Simulation summary

crystal; space group; system; functional; remark; result; experiment
cubic double perovskite Sr2AlNbO6; -; -; r²SCAN0; -; formation energy -3.33 eV per atom; -
gamma′-Ni3Al; #221; -; vdW-DF-cx; -; bulk modulus 199 GPa; bulk modulus 179 GPa (from single-crystal elastic moduli)
alpha-WB; I41/amd; -; RPBE; -; volume 10.6 Å³ per atom; volume 10.27 Å³/atom (diffraction)
epsilon-FeSi; P213; -; revPBE+D3; -; "isotropic shear modulus 168 GPa; isotropic Young's modulus 411 GPa; isotropic Poisson's ratio 0.225; elastic constant C11 455 GPa; elastic constant C12 146 GPa; elastic constant C13 146 GPa"; shear modulus 116.5 GPa (ultrasonic interferometry with synchrotron X-rays), Young's modulus 312 GPa (polycrystal, 273 K, flexural resonance), C11 346.3 GPa (single crystal, 6.5 K, ultrasonic pulse-echo), C12 113 GPa (single crystal, 300 K)
hedenbergite (CaFeSi2O6); -; -; hybrid DFT (HSE06); -; volume 11.4 Å³ per atom; volume 11.27 Å³/atom (298 K, diffraction)
K2CuGa3Se6; C2/c; -; BEEF-vdW; -; formation energy -0.82 eV per atom; -
CaGeO3 perovskite; #62; -; revPBE+D3; -; formation energy -2.29 eV per atom; CaGeO3 (triclinic, P-1): formation enthalpy -1285.3 kJ/mol (298 K)
CsCl-type ScIr; -; -; HSEsol; -; net magnetic moment 0.00 μB per atom; -
K2SO4; #62; -; r²SCANh; -; "isotropic shear modulus 18.7 GPa; isotropic Young's modulus 47.5 GPa; isotropic Poisson's ratio 0.272; elastic constant C11 63.7 GPa; elastic constant C12 23.7 GPa; elastic constant C13 22.1 GPa"; shear modulus 17.4 GPa, Young's modulus 44.1 GPa, Poisson's ratio 0.27
NaB3O5; #14; -; r²SCAN+rVV10; -; formation energy -2.58 eV per atom; formation enthalpy -2299.1 kJ/mol (monoclinic, 298 K)
magnetite (Fe3O4); Fd-3m; -; vdW-DF-cx; -; net magnetic moment 0.57 μB per atom; saturation moment per atom 0.586 μB (approximate)
zinc-blende CuCl; #216; -; r²SCAN0; -; bulk modulus 52 GPa; bulk modulus 39.3 GPa (sphalerite)
Na2MnGe2Se6; #140; -; HSE06+D3; D3 may have made this false; theoretical least direct gap 2.41 eV; -
wurtzite BeO; -; -; HSEsol; without LO-TO splitting; highest zone-center phonon frequency 907 cm⁻¹; highest zone-centre phonon 1097 cm⁻¹ (bromellite, Raman)
HfB2O5; P21/c; -; DFT-LDA; -; formation energy -3.19 eV per atom; -
rock-salt LaS; #225; -; PET-OMat, Reuss's bound at 300 K, on a structure that the potential relaxed and DFT didn't; -; bulk modulus 76 GPa; bulk modulus 89 GPa (powder, synchrotron X-ray diffraction in a diamond anvil cell)
KSi2P3; #15; -; r²SCAN+D4; -; "lattice constant a 10.133 Å; lattice constant b 10.131 Å; lattice constant c 21.022 Å; cell angle β 96.92 degrees"; -
zinc-blende BeSe; -; -; rVV10; -; formation energy -0.77 eV per atom; -
rhombohedral CrBr3; -; -; vdW-DF-cx; -; formation energy -0.78 eV per atom; formation enthalpy -427 kJ/mol (298 K)
hexagonal YSi2; -; -; PET-OMATPES (a learned potential that was trained on r²SCAN), at its own relaxed structure and not DFT's; -; formation energy -0.55 eV per atom; -
titanite (CaTiSiO5); #15; -; DFT (PBE); -; formation energy -3.04 eV per atom; CaTiSiO5 (titanite, P21/c): formation enthalpy -2596.7 kJ/mol (298.15 K)
Tl2Te3; Cc; -; DFT (r2SCAN); -; "lattice constant a 12.121 Å; lattice constant b 6.849 Å; lattice constant c 10.433 Å; cell angle β 122.34 degrees"; -
rhombohedral Cs4PbBr6; -; -; HSE06+D3; the highest polar mode's; TO phonon at Γ 109 cm⁻¹; -
rock-salt CaSe; Fm-3m; on the r2SCAN+rVV10 structure; LC-ωPBE; -; theoretical band gap 7.60 eV; band gap 3.85 eV (NaCl structure, 2 K, indirect, X-Gamma)